Calculated properties

With DFT (PBEsol), we obtain for Al7As5Sb2 (space group R3m) a transverse speed of sound in a polycrystal of 3.019 km/s and an elastic Debye temperature of 344.0 K.
With DFT (PBEsol), we obtain for Ag2Al2SSe2Te (space group C2, no. 5) (+0.5% isotropic strain within the (001) plane) a lowest optical phonon at the zone centre (negative if imaginary) of 27.55 cm⁻¹.
Calculations on the cesium lithium zinc selenide CsLiZnSe2 (space group I-4m2, no. 119) with DFT-LDA yield a lowest optical phonon at the zone centre (negative if imaginary) of 70.53 cm⁻¹.
With r2SCAN meta-GGA, we obtain for Sb2CrO2Te3 (space group I4/mmm) (remark: without LO-TO splitting) a highest zone-center phonon frequency of 347 cm⁻¹.
With evGW@r²SCAN, we obtain for the sodium platinum selenide Na2PtSe2 (space group Cmc21, no. 36) (-1.2% [010] uniaxial strain) a calculated smallest direct gap of 2.846 eV.
With DFT (PBEsol), we obtain for the Ca-Rh-Tl-Sn compound CaRh2TlSn (space group I4mm, no. 107) (at 5 GPa) (remark: without LO-TO splitting) a highest zone-center phonon frequency of 250 cm⁻¹.
With HSE06 hybrid DFT, we obtain for NiAgIn4 (space group P4/mmm) a density of states within about 0.2 eV of the Fermi level of 0.301 states/eV per atom.
With DFT (PBEsol), we obtain for the magnesium lead sulfide Mg2PbS3 (space group P-3m1, no. 164) (-1% isotropic strain within the (0001) plane) an energy relative to the unstrained cell of 1.654 meV/atom and a mean in-plane stress, positive in tension of -1.273 GPa.
With MACE-MPA-0 (machine-learned potential), we obtain for the Ba-Sr-Mg compound BaSr2Mg (space group P4/mmm, no. 123) a volume of 48 Å³ per atom.
With r2SCAN meta-GGA, we obtain for the beryllium oxide BeO (space group P42/mnm, no. 136) (+1.5% [100] uniaxial strain) an energy relative to the unstrained cell of 1.427 meV/atom and a uniaxial stress, positive in tension of 4.319 GPa.
With SevenNet-0 (machine-learned potential), we obtain for the barium yttrium oxide BaY2O3 (space group C2/m, no. 12) a bulk modulus of 92 GPa.
Calculations on the cobalt platinum nickel silicide CoPt2NiSi2 (space group R3m, no. 160) (+1.5% equibiaxial strain in (0001), other strain components zero) with r2SCAN meta-GGA yield a density of states within about 0.2 eV of the Fermi level of 0.345 states/eV per atom, an energy relative to the unstrained cell of 9.332 meV/atom and a mean in-plane stress, positive in tension of 7.018 GPa.
Calculations on 1T-MnSe2 (space group P-3m1) (+2.25% biaxial strain in the (0001) plane) with MS-PBEl yield a net magnetic moment of 1.0 μB per atom. In the lab, MnSe2 (P-3m1) shows a saturation moment per atom of 1.3 μB (monolayer, film, approximate, MBE-grown on GaSe-seeded GaAs).
Calculations on Cd3In3P3S2Se (space group Cm, no. 8) with DFT (PBEsol) yield a volume of 26 Å³ per atom.
Calculations on the cadmium mercury telluride CdHg3Te4 (space group I-42m, no. 121) ([001], [110] shear strain component = +2.25%) with DFT (PBEsol) yield an energy relative to the unstrained cell of 1.081 meV/atom and a shear stress of 0.456 GPa.
With PET-MAD-S 1.6 (machine-learned potential), we obtain for the Mg-Sc-Cu compound MgSc3Cu2 (space group P4/mmm, no. 123) a shear modulus (Hill average) of 30.78 GPa, a Young's modulus (Hill average) of 79.08 GPa, an elastic constant C11 of 111.3 GPa, an elastic constant C12 of 40.89 GPa, an elastic constant C13 of 49.88 GPa and an elastic constant C33 of 64.31 GPa.
Calculations on the bismuth copper oxide BiCuO2 (space group P63/mmc, no. 194) (using the YCuO2 cell parameters) with AM05 yield a calculated band gap of 0.2 eV.
With WC, we obtain for the Hf-Ru-Cu compound Hf2RuCu (space group Fm-3m, no. 225) a density of states within about 0.2 eV of the Fermi level of 0.749 states/eV per atom and a mean Fermi velocity of 3.760 10⁵ m/s.
Calculations on HfS2Se4Sn2 (space group P3m1, no. 156) with rVV10 yield a lowest optical phonon at the zone centre (negative if imaginary) of 18.10 cm⁻¹.
Calculations on the Zr-Mo-W compound ZrMoW4 (space group F-43m, no. 216) with LAK yield a volume of 18 Å³ per atom.
Calculations on the Sr-Pd compound Sr2Pd (space group I4/mmm, no. 139) with HSE06 hybrid DFT yield a formation energy of -0.4 eV per atom.
Calculations on the bismuth selenide Bi2Se3 (space group C2/m, no. 12) with optB88-vdW yield a calculated band gap of 0.3 eV. Experimentally, Bi2Se3 (tetradymite, R-3m) has a band gap of 0.27 eV (298 K).
With PET-MAD-S 1.6 (machine-learned potential), we obtain for AlIn3P2Sb2 (space group Pmm2, no. 25) an elastic Debye temperature of 252.5 K.
With SCAN, we obtain for Cs3AuO (space group Pm-3m) a calculated band gap of 0.0 eV.
Calculations on zinc-blende GaN (space group F-43m, no. 216) with PET-OMAD-S (machine-learned potential) yield a shear modulus (Hill average) of 100.0 GPa, a Young's modulus (Hill average) of 253.0 GPa, an elastic constant C11 of 260.4 GPa, an elastic constant C12 of 138.8 GPa, an elastic constant C44 of 139.6 GPa and a Poisson's ratio (Hill average) of 0.265. Experiment gives GaN (F-43m) a C11 of 285 GPa (4.7 K, picosecond acoustics). Experiment gives GaN (F-43m) a Young's modulus of 293 GPa (film, Berkovich nanoindentation), a C12 of 149 GPa (film, 515 nm, 295 K, surface Brillouin scattering) and a C44 of 157.7 GPa (film, 515 nm, 295 K, surface Brillouin scattering). Experiment gives GaN (P63mc) a Poisson's ratio of 0.18 (single crystal, 298 K). Experiment gives GaN (wurtzite, P63mc) a shear modulus of 121 GPa (single crystal, indentation).
With SOGGA11-X, we obtain for OSeZr (space group P4/nmm, no. 129) a calculated smallest direct gap of 3.058 eV.
With optB88-vdW, we obtain for the Ta-V-Mo-Ru compound TaVMoRu (space group P4mm, no. 99) a volume of 15 Å³ per atom.
Calculations on the molybdenum ruthenium silicide MoRuSi (space group I4mm, no. 107) with r2SCAN meta-GGA yield a formation energy of -0.4 eV per atom.
With DFT (PBEsol), we obtain for Ba2GeSnZn2 (space group P-6m2, no. 187) a resistivity times mean free path, ρλ (along c) of 134.8 10⁻¹⁶ Ω m², a Poisson's ratio (Hill average) of 0.234, a longitudinal speed of sound in a polycrystal of 3.719 km/s, a transverse speed of sound in a polycrystal of 2.193 km/s and an elastic Debye temperature of 236.5 K.
Calculations on the Ca-Pd-Zn-Hg compound Ca4Pd4ZnHg (space group C2/m, no. 12) with r²SCAN+SOC (remark: doubtful: it includes the strain energy of another functional's geometry) yield a formation energy of -0.7 eV per atom.
Calculations on TaNiGa (space group I4mm) with HSE06 hybrid DFT yield a bulk modulus of 192 GPa.
Calculations on RuNi2Cu (space group P-6m2) with DFT (PBEsol) yield a resistivity at 300 K of 9 μΩ cm.